In experiments on InGaO3 (β-Ga2O3 type, C2/m), the band gap is 3.3 eV (approximate). When hexagonal InGaO3 (P63/mmc) is calculated with HSE, the calculated Eg is 3.28 eV.
As measured, unstrained MgO (rock-salt, Fm-3m) has a band gap of 7.8 eV (approximate). We ran revPBE0 on MgO (P3m1) (+2.4% shear strain between [1-100] and [11-20]) and found that its calculated Eg is 6.03 eV.
When AlAsO₄ (I-4) (+3% (001) biaxial strain, out-of-plane dimension fixed) is calculated with DD-r2SCANH, the calculated Eg is 9.36 eV.
When ScZrRuPt (F-43m) is calculated with HSE, the calculated Eg is 0.00 eV.
As measured, unstrained SnS2 (4-layer polytype, P63mc) has a band gap of 2.22 eV (optical absorption). When 4H-SnS₂ (P6₃mc) (under uniaxial strain of -2.4% in the [11-20] direction) is calculated with HSEsol, the calculated Eg is 1.89 eV.
When Al0.75Ga0.25N (alloy, wurtzite, P63mc) is measured, the band gap is 5.25 eV (film, 300 K, deep-UV photoluminescence). We ran HLE17 on GaAl₃N₄ (Amm2) and found that its calculated Eg is 3.87 eV.
When Sn₅GeAs₆ (Cm) is calculated with PBEsol+D3(BJ) (remark: doubtful: the gap is so narrow that the bands may be crossed or inverted), the calculated Eg is 0.11 eV.
When InAu2AsS4 (P1) is calculated with HSE, the calculated Eg is 1.79 eV.
When Ir₂CuZn (P4mm) (under uniaxial strain of +0.75% in the [100] direction) is calculated with vdW-DF2, the calculated Eg is 0.00 eV.
When CsKSe (R-3m) is calculated with WC, the calculated Eg is 1.94 eV.
Measurements on Ta3Rh (Pm-3n) find a band gap of 0 eV (A15, a metal, no gap). When Ta₃Rh (Pm-3n) is calculated with LAK, the calculated Eg is 0.00 eV.
We ran r²SCAN on L12 FePt₃ (+0.8% (001) biaxial strain) (remark: not the ground state) and found that its calculated Eg is 0.00 eV.
When Ba₂Sr₂CaO₅ (Cm) is calculated with HSE, the calculated Eg is 3.88 eV.
We ran HISS+SOC on Cu₃Si₂ (C2/m) and found that its calculated Eg is 0.00 eV.
We ran r²SCAN on TiPd3Zn2 (P4/mmm) and found that its calculated Eg is 0.00 eV.
When MgZn₅Se₄Te₂ (P31m) is calculated with B3PW91, the calculated Eg is 2.62 eV.